CuAuF5 (P-1): theory against experiment

Volume
- calculated, PBE: 14.97 Å³/atom
- calculated, r2SCAN+U: 13.69 Å³/atom
- calculated, r2SCAN: 13.68 Å³/atom
- lab: 13.74 Å³/atom (diffraction)